Simulation summary

compound	symmetry	system	functional	remark	result	expt.
SrRhCl6	R-3m	-	r2SCAN meta-GGA	-	net magnetization 0.1 μB per atom	-
tetragonal GaNi5P	P4/mmm	+0.8% biaxial strain in the (100) plane	r2SCAN meta-GGA	-	atomic volume 11 Å³ per atom	-
CdMgSTe	I-4m2	-	PBEsol+D3(BJ)	-	calculated band-gap energy 0.0 eV	-
LuSb2O4Cl	P4/mmm	-	r2SCAN meta-GGA	-	calculated band-gap energy 1.2 eV	-
HfPdAu	I4mm	on the lattice of HfPdCu	DFT (PBEsol)	-	bulk modulus B 284 GPa	-
orthorhombic Ba2CuO3	Immm	+2.4% uniaxial strain along [010], other dimensions held	r2SCAN meta-GGA	-	density of states within about 0.2 eV of the Fermi energy 0.118 states/eV per atom; energy difference ΔE with respect to the unstrained lattice 3.948 meV per atom; stress along the uniaxial loading direction (positive for tension) 3.389 GPa	-
orthorhombic GePtZr	Pnma	+0.5% biaxial strain in the (001) plane	PET-OMat-S (machine-learned potential)	-	atomic volume 18 Å³ per atom	unstrained GePtZr (Pnma): volume = 16.91 Å³/atom (295 K, diffraction)
Au2AlGaS4	I222	-	PBEsol+D3	doubtful: it relaxed to a cell whose proportions differ from the given one's by over 8%	atomic volume 19 Å³ per atom	-
orthorhombic La4N4NiPd	Cmmm	+2.4% biaxial strain in the (001) plane	r2SCAN meta-GGA	-	energy difference ΔE with respect to the unstrained lattice 13.86 meV per atom; avg. in-plane stress (+ = tension) 5.187 GPa	-
trigonal Ni2Pt7	P-31m	spins alternating (0001) planes	DFT (PBEsol)	-	net magnetization 0.0 μB per atom	-
B19 PdTi	-	-	HSE06 hybrid DFT	-	density of states within about 0.4 eV of the Fermi energy 0.710 states/eV per atom	-
orthorhombic AlCo5MoPt	Amm2	-	DFT (PBEsol)	-	heat of formation -0.2 eV/atom	-
ZrRu2Sn	Fm-3m	-	r2SCAN meta-GGA	-	atomic volume 17 Å³ per atom	-
trigonal Pb5S5SnTe	P3m1	-0.5% biaxial strain in the (0001) plane	r2SCAN+rVV10	-	a 4.114 Å; lattice constant c 22.99 Å; crystallographic density D_x 7.107 g/cm³; mean nearest-neighbor separation 2.863 Å; shortest center-to-vertex distance in the Sn coordination polyhedron 3.004 Å; longest Sn bond length in the first coordination shell 3.177 Å	-
orthorhombic AuCo4Cu5Hf6	Amm2	at 4 GPa	r2SCAN meta-GGA	-	atomic volume 15 Å³ per atom	-
tetragonal zinc sulphide	P4_2/mnm	-	DD-r2SCANH	-	calculated band-gap energy 4.1 eV	ZnS (phase not stated): band gap = 3.54 eV (bulk)